DFT results

Compound; Space group; Case; Functional; Remark; Result; observed
La3Zn2N3P2; I4/mmm; -; r2SCAN; -; "density 6.351 g/cm3; mean nearest-neighbour (NN) spacing 2.170 angstrom; a-axis lattice constant 3.896 angstrom; length of lattice vector c 22.45 angstrom; average distance from the Zn site to its 4 nearest neighbors 2.447 angstrom"; -
N3 P1 Si2; No. 4; lattice parameters set to Ge2PN3 values; evGW0@r²SCAN; -; "strong optical absorption onset E_onset at 10 μm⁻¹ 3.389 eV; optical reflectivity at a wavelength of 589 nm 21.70 %; 589 nm refractive index 2.744; extinction coefficient at 589 nm 0.000; 193 nm refractive index 2.515; extinction coefficient at 193 nm 1.633"; -
Ag2 Au2 Ba1 Mg6; No. 38; -; r2SCAN; -; "a-axis lattice constant 4.453 angstrom; lattice constant b 7.948 angstrom; length of lattice vector c 13.74 angstrom; density 6.096 g/cm3; mean nearest-neighbour (NN) spacing 2.847 angstrom"; -
ordered CuIn0.5Al0.5O2; No. 10; at p = 4.5 GPa; GW (G₀W₀@PBE); -; theoretical band-gap energy 2.4 eV; -
C4H5BrClN3; No. 2; at p = 1.5 GPa; HLE17; doubtful; CBM effective mass 5.95 m0; -
ordered In2Si1.5Ge0.5O7; No. 166; -; r2SCAN; -; CBM effective mass 0.28 m0; -
Au6 Ce1 Si2; No. 123; -; SevenNet-l3i5 (machine-learned potential); -; formation energy per atom -0.3 eV per atom; -
Bi2Se3 (bismuth(III) selenide); No. 164; -; PBEsol+D3(BJ); -; "elastic stiffness coefficient c33 76.50 GPa; elastic stiffness coefficient c44 19.35 GPa; Hill-averaged Poisson ratio 0.326"; -
Li2Ge2Se3; C2/m; -; HSE06; -; "a-axis lattice constant 13.39 angstrom; lattice constant b 4.108 angstrom; length of lattice vector c 6.712 angstrom; density 3.978 g/cm3; mean nearest-neighbour (NN) spacing 2.491 angstrom; interaxial angle β in the conventional cell 116.5 deg"; -
Am1 Bi1; No. 166; -; HISS; -; theoretical band-gap energy 0.0 eV; -
Ti4ZrSe10; P-3m1; -; r²SCAN+D3(BJ); -; formation energy per atom -1.3 eV per atom; -
half-Heusler TiPtGe; -; +1.2% shear deformation between [001] and [110]; MS2; -; theoretical lowest direct bandgap 1.935 eV; -
HfRuGa2; Cmcm; -; GAM; -; DOS near E_F (about ±0.2 eV) 0.719 states/eV per atom; -
Co2Ag2Cu; I4mm; -; PET-OMat-S (machine-learned potential); -; mean atomic volume 14 Å3/atom; -
Pb5SSe4; C2/m; +2% biaxial strain in the (001) plane; HSE06; -; "theoretical lowest direct bandgap 0.889 eV; energy relative to the unstrained structure 6.983 meV atom⁻¹; average of the two in-plane principal stresses (tension taken as positive) 1.911 GPa"; -
Ge1 Se4 Sr1 Zn1; No. 40; -; DD-RSH-CAM; -; theoretical band-gap energy 2.8 eV; -
Au1 Ge1 Sm1; No. 36; -2% biaxial strain parallel to (0001); SevenNet-0 (machine-learned potential); -; "energy relative to the unstrained structure 4.985 meV atom⁻¹; average of the two in-plane principal stresses (tension taken as positive) -1.746 GPa"; -
C6H4BCl3N2Se; No. 12; at p = 3 GPa; HSE06+D3(BJ); -; theoretical band-gap energy 2.1 eV; -
Al1 As2 In2 Sb1; No. 164; -; PET-OMAD-S (machine-learned potential); -; mean atomic volume 23 Å3/atom; -
MgIn2SiN4; I-42m; +2.4% biaxial strain in the (001) plane; MS0; -; directionally averaged hole effective mass (harmonic mean) 0.857 m0; -
PbS (lead(II) sulfide); No. 186; +1% biaxial strain parallel to (0001); r²SCAN+rVV10; -; strain component in the direction normal to (0001) -1.561 %; -
Al2 C3 Zr5; No. 166; -; MACE-MPA-0 (machine-learned potential); without LO-TO splitting; ω_max(Γ) 589 1/cm; -
TaFeN4; P21212; on the lattice of FeRuN4; OFR2; -; DOS near E_F (about ±0.4 eV) 0.456 states/eV per atom; -
Nb2 Pt3; No. 71; -; SCAN+rVV10; -; DOS near E_F (about ±0.2 eV) 0.548 states/eV per atom; -
LiGaS2 (lithium gallium sulfide); No. 43; -; PBEsol; -; mean atomic volume 20 Å3/atom; LiGaS2 (Pna21): volume = 19.90 Å³/atom (diffraction)
Cr1 Ga1; No. 227; lattice parameters set to CrAl values; HISS; -; max. atomic spin moment m_s 4.018 Bohr magnetons; -
Cu4 Mo1 Pt5; No. 123; -; SevenNet-0 (machine-learned potential); -; lowest ω_opt(Γ) (< 0 if imaginary) 32.27 1/cm; -
Al1 O3 Ti1; No. 62; +3% uniaxial deformation along [010], cell otherwise fixed; r2SCAN; -; net magnetization 0.2 μ_B/atom; -
Co9 Cr2 Ti1; No. 123; -; PBEsol; -; formation energy per atom -0.1 eV per atom; -
O8 Pb6 Si1; No. 216; -; HSE06; -; theoretical band-gap energy 3.2 eV; -
As2 Ba3 O1 Zn1; No. 123; -; SevenNet-l3i5 (machine-learned potential); without LO-TO splitting; ω_max(Γ) 303 1/cm; -
Br4 Cl2 Cs2 Rh1; No. 139; -; PBEsol+SOC; -; "DOS near E_F (about ±0.2 eV) 0.946 states/eV per atom; max. atomic spin moment m_s 0.272 Bohr magnetons; largest magnitude of the atomic orbital moment μ_L 0.102 Bohr magnetons"; -